Computed values

TaC gate on 2.5 nm HfO₂ with a 0.5 nm SiO₂ interfacial layer, 3 N in the oxygen plane and 2 Hf in the plane of contact / drift-diffusion with the PBEsol/HSE06 barrier / threshold voltage: -0.0703 V
GaSb, doped with 10^20.04 cm⁻³ Be, grown at 700 °C with anion share 1 / our DFT code (r2SCAN) / log10 of the holes per cm³: 20.04 / log10 of the solubility per cm³: 20.65 / supersaturation: -0.410 eV
KAlSe2 (space group I-42d) / r2SCAN / volume: 29 Å³ per atom
platinum selenide (PtSe) (space group #166) / r2SCAN+rVV10 / density: 11.58 g/cm³ / energy above competing phases: 65 meV/atom / cohesive energy: 4.73 eV/atom / states at Fermi level: 0.51 per eV per atom
SrPb(OH)4 (space group P2), (001) surface / r2SCAN+rVV10 / ionization potential: 4.0 eV
RbLuW2O8 (space group P-3m1) / r2SCAN / volume: 19 Å³ per atom
zirconium copper germanide (Zr₃Cu₄Ge₄) (space group #71), (011) surface / r2SCAN / surface energy: 1.4 J/m²
erbium nickel antimonide (Er₂NiSb₂) (space group #115) / r2SCAN / density: 8.81 g/cm³ / energy above competing phases: 31 meV/atom / states at Fermi level: 0.14 per eV per atom
MgBaSbF (space group #129) / HSE06 / calculated least direct gap: 1.75 eV
lithium magnesium tantalum oxide (LiMgTa₄O₁₂) (space group #65) / r2SCAN / formation energy: -2.9 eV per atom
yttrium magnesium indium oxide (Y₁₀Mg₁₁In₁₂O₄₄) (space group #2) / NEVPT2 / energy of Ni²⁺'s ³T1(F) band: 1.33 eV / energy of Ni²⁺'s ³T1(P) band: 3.02 eV
CaSi (space group Pnma) / r2SCAN / formation energy: -0.6 eV per atom [experimental value: CaSi (Cmcm): formation enthalpy = -99.21 kJ/mol, or -0.5141 eV/atom (powder, 298 K, Knudsen effusion mass spectrometry and microbalance)]
lithium hafnium germanide (LiHfGe) (space group #129) / PBE / formation energy: -0.5 eV per atom
Cu3Au-type Ir₃Ta / PBE / formation energy: -0.7 eV per atom
+0.4%-strained Si with Al concentration 2×10¹³ cm⁻³ / effective-mass theory with HSE06 parameters / rms radius: 2.53 nm
Si, doped with 10^18 cm⁻³ Ga, grown at 900 °C / VASP (PBEsol) / log10 of the holes per cm³: 17.91